Calculated properties

Compound	Symmetry	System	measured	Method	Remark	Result
MoWO₅	I4mm	-	-	DFT-PBE	-	E_form -1.88 eV per atom
Zn₂CrFe₃O₈	R3̄m	-	-	DFT-r2SCAN	-	magnetization M 0.14 μB per atom
L10 NiPt	-	-	NiPt (disordered, Fm-3m): saturation moment per atom 0.25 μB (disordered, vibrating sample magnetometer)	revPBE	-	magnetization M 0.57 μB per atom
HfSnSi₂O₈	I4̄m2	biaxially strained by +2% in the (110) plane	-	SevenNet-l3i5 (machine-learned potential)	-	mean atomic volume 11.2 A^3/atom
Zn₃S₂Se	P3m1	P3m1 chemical order, 17% hetero-pairs	-	HSEsol	-	calculated direct band gap 2.532 eV
Ge3Si3N8	Pm	+1.5% uniaxial strain along [100], other dimensions held	-	HSE06@PBE	-	calculated direct band gap 4.727 eV
InScSe₃	-	sheet	-	HSEsol	-	calculated bandgap 1.99 eV
Nb4N5	I4/m	-3% biaxial strain in the (100) plane	unstrained Nb4N5 (I4/m): a = 6.853, c = 4.27 Å (powder)	DFT-PBE	-	c lattice constant 4.162 Å; theoretical density 7.518 g/cm³; average nearest-neighbor distance 2.075 Å; shortest bond length from N to its first coordination sphere 2.046 Å; longest N–X distance (X = first-shell neighbor) 2.245 Å; strain perpendicular to the (100) plane 1.743 %
BaGeO3	Amm2	on the lattice of BaSiO3	-	MACE-MPA-0 (machine-learned potential)	-	modulus of rigidity (Hill average) 43.31 GPa; E_VRH 114.0 GPa; Poisson's ratio νH in the Hill approximation 0.316; isotropic aggregate VP 5.118 km s⁻¹; S-wave velocity of the polycrystalline material 2.656 km s⁻¹; elastic Debye temperature θD 367.6 K
6H-SiC	-	-	volume 10.36 Å³/atom (6-layer polytype, diffraction)	GFN1-xTB (tight binding)	-	mean atomic volume 11.3 A^3/atom
ReO3-type MoO₃	Pm3̄m	at the lattice parameters of ReO₃	-	DFT-PBE	-	average nearest-neighbor distance 1.885 Å; mean distance between the molybdenum site and the 6 closest atoms 1.885 Å
HfNbTi₂O₈	Pmmm	at a pressure of 8 GPa	-	AM05	-	near-Fermi-level density of states (DOS, window half-width ≈ 0.4 eV) 0.393 states/eV per atom
Ti₃Nb₂C₂N₃	R3m	+2.25% equibiaxial strain in (0001), other strain components zero	-	DFT-PBE	-	near-Fermi-level density of states (DOS, window half-width ≈ 0.2 eV) 0.423 states/eV per atom; E_strained − E_unstrained 19.49 meV/atom; mean in-plane normal stress in the tension-positive convention 13.17 GPa
Hf₃NbO₈	P4̄m2	-	-	DFT-PBE	doubtful: the average over energy may be far from the value at the Fermi level itself, and can even change the other way	near-Fermi-level density of states (DOS, window half-width ≈ 0.4 eV) 0.262 states/eV per atom
ordered Hf₀.₅Zr₀.₅O₂	Pc	biaxially strained by -0.5% in the (001) plane	-	HSE06@PBE	-	calculated bandgap 5.99 eV
Zn4InGaO7	P63/mmc	-	a = 3.284, c = 32.89 Å ((1,4)-type)	DFT-PBE	-	lattice parameter along the a axis 3.325 Å; c lattice constant 33.30 Å; theoretical density 5.814 g/cm³; average nearest-neighbor distance 1.997 Å; shortest bond length from O to its first coordination sphere 1.920 Å; longest O–X distance (X = first-shell neighbor) 2.212 Å
Ti₃Ta₃C₄Si₂	P3m1	-	-	AM05	-	near-Fermi-level density of states (DOS, window half-width ≈ 0.4 eV) 0.372 states/eV per atom
MoMn₃Ge₄	R3	-	-	MACE-MPA-0 (machine-learned potential)	-	single-crystal elastic constant C44 72.27 GPa
InFeNAs	P3m1	-	-	DFT-r2SCAN	-	near-Fermi-level density of states (DOS, window half-width ≈ 0.2 eV) 0.483 states/eV per atom
Ba2HfRuO6	Fm-3m	+1.5% uniaxial strain along [001], other dimensions held	-	DFT-r2SCAN	-	magnetization M 0.20 μB per atom
WSiGe	P3₂12	uniaxially strained by +1.5% along [0001], zero transverse strain	-	DFT-PBEsol	-	E_strained − E_unstrained 3.757 meV/atom; uniaxial normal stress (compression negative) 5.567 GPa
SnGe5	Imm2	+2.4% biaxial strain in the (100) plane, other dimensions held	-	DFT-PBEsol	-	average nearest-neighbor distance 2.534 Å; shortest bond length from Ge to its first coordination sphere 2.511 Å; longest Ge–X distance (X = first-shell neighbor) 2.692 Å
In7N2P3As2	Imm2	-	-	DFT-PBE	-	mean atomic volume 24.1 A^3/atom
TiNbS₄	-	sheet	-	DFT-PBE	-	work function 6.10 eV
La₂ScAlO₆	R3̄	-	-	DFT-PBE	doubtful	electron band mass 1.35 m_e
Fe₃GaO₆	R3	-	-	DFT-PBE	-	magnetization M 0.50 μB per atom
ZnSc₂SiO₆	I4/m	-	-	MACE-MPA-0 (machine-learned potential)	-	E_form -2.72 eV per atom
Ti₂ZrCN₂	P3m1	-2% uniaxial strain parallel to [11̄00]	-	DFT-PBEsol	-	mean atomic volume 10.3 A^3/atom
SrCaRu₂O₆	I4̄2m	biaxially strained by +2% in the (001) plane	-	DFT-PBEsol	-	lattice parameter along the a axis 5.534 Å; c lattice constant 7.613 Å; theoretical density 6.067 g/cm³; average nearest-neighbor distance 2.050 Å; shortest bond length from Ru to its first coordination sphere 1.903 Å; longest Ru–X distance (X = first-shell neighbor) 2.013 Å
TiO₂(B)	-	biaxially strained by -0.75% in the (100) plane	unstrained TiO2 (P42/mnm): volume 10.41 Å³/atom (diffraction)	DFT-PBEsol	-	mean atomic volume 11.8 A^3/atom
Ti3PtS8	R-3m	-	-	PET-MAD-S 1.6 (machine-learned potential)	-	E_form -1.20 eV per atom
B11 TiAg	P4/nmm	+0.75% uniaxial strain parallel to [001]	-	DFT-PBEsol	-	calculated bandgap 0.00 eV